{"formula": "Na2LiP", "sg": "P63/mmc", "xc": "r²SCAN+rVV10", "formation energy [eV/atom]": -0.6}
{"formula": "MnRhBe2", "sg": "Fm-3m", "xc": "r2SCAN", "formation energy [eV/atom]": -0.5}
{"formula": "Mn2 Sb2 Sr1", "sg": "I4/mmm", "xc": "r2SCAN", "formation energy [eV/atom]": -0.7}
{"formula": "Ruddlesden–Popper Sr3Ti2O7", "xc": "r²SCAN+rVV10", "formation energy [eV/atom]": -3.5}
{"formula": "C15 CaNi2", "xc": "r2SCAN", "formation energy [eV/atom]": -0.1}
{"formula": "Sb2 Sn1 Te3", "sg": "P-3m1", "xc": "vdW-DF-cx", "formation energy [eV/atom]": -0.1}
{"formula": "Ca1 Fe1 La1 Ni1 O6", "sg": "Pc", "xc": "r2SCAN", "formation energy [eV/atom]": -2.4}
{"formula": "rock-salt titanium carbide", "xc": "PBEsol", "formation energy [eV/atom]": -0.9, "experiment": "formation enthalpy = -186 kJ/mol, or -0.9639 eV/atom (298 K, calorimetry)"}
{"formula": "Na2SO4 (sodium sulfate)", "sg": "Pnma", "xc": "r2SCAN", "formation energy [eV/atom]": -2.0, "experiment": "Na2SO4 (Fddd): formation enthalpy = -1384.5 kJ/mol (298 K)"}
{"formula": "Ca3 Mo1 O6", "sg": "R-3", "xc": "r2SCAN", "formation energy [eV/atom]": -3.0}
{"formula": "As2 Cu5 O10", "sg": "P-1", "xc": "r²SCAN+U+rVV10", "formation energy [eV/atom]": -1.1}
{"formula": "RbMgBr3", "sg": "P63/mmc", "xc": "r²SCAN+rVV10", "formation energy [eV/atom]": -1.8}
{"formula": "Ruddlesden-Popper Sr3Fe2O6", "sg": "I4/mmm", "xc": "r2SCAN", "formation energy [eV/atom]": -2.5, "experiment": "formation enthalpy = -684.6 kcal/mol (298 K)"}
{"formula": "B2 Cr5 Ge1", "sg": "I4/mcm", "xc": "r2SCAN", "formation energy [eV/atom]": -0.2}
{"formula": "Cr6 O11", "sg": "P-1", "xc": "HSE06", "formation energy [eV/atom]": -2.0}
{"formula": "LiAsO3 (lithium metaarsenate)", "sg": "R3c", "xc": "r2SCAN", "formation energy [eV/atom]": -1.6}
{"formula": "Cr2F5 (chromium(II,III) fluoride)", "sg": "C2/c", "xc": "r2SCAN", "formation energy [eV/atom]": -2.9}
{"formula": "Al1 Fe8", "sg": "I4/mmm", "xc": "r2SCAN", "formation energy [eV/atom]": -0.1}
{"formula": "Al1 Sb1 Ta6", "sg": "Pm-3", "xc": "r2SCAN", "formation energy [eV/atom]": -0.2}
{"formula": "B4 Ir5 Sr2", "sg": "Fmmm", "xc": "r2SCAN", "formation energy [eV/atom]": -0.6}
{"formula": "RhGe (rhodium germanide)", "sg": "Pnma", "xc": "r2SCAN", "formation energy [eV/atom]": -0.6, "experiment": "formation enthalpy = -0.5897 eV/atom (direct synthesis calorimetry)"}
{"formula": "beta-potassium silanide", "xc": "r2SCAN", "formation energy [eV/atom]": -0.2}
{"formula": "Ag3 Bi2 Rb3", "sg": "R-3m", "xc": "r²SCAN+rVV10", "formation energy [eV/atom]": -0.3}
{"formula": "LiZrAs", "sg": "P4/nmm", "xc": "r2SCAN", "formation energy [eV/atom]": -1.0}